How well do first-principles methods describe eta-Ti3Cu3O?

Lattice constant a
- calculated, DFT-r2SCAN: 11.15 Å
- expt.: 11.24 Å (diffraction)

Volume
- calculated, DFT-r2SCAN: 12.43 Å³/atom
- expt.: 12.68 Å³/atom (diffraction)